ZnPd₂Rh₅ (I4/mmm) by PBEsol → density of states within about 0.2 eV of the Fermi level 1.430 states/eV per atom
Ruddlesden-Popper Sr2TiO4 (I4/mmm), +3% shear strain between [110] and [001] by HSE06 → calculated band gap 3.54 eV; vs expt.: unstrained Sr2TiO4 (K2MgF4-type layered perovskite, I4/mmm): band gap = 3.46 eV (powder, diffuse reflectance spectroscopy)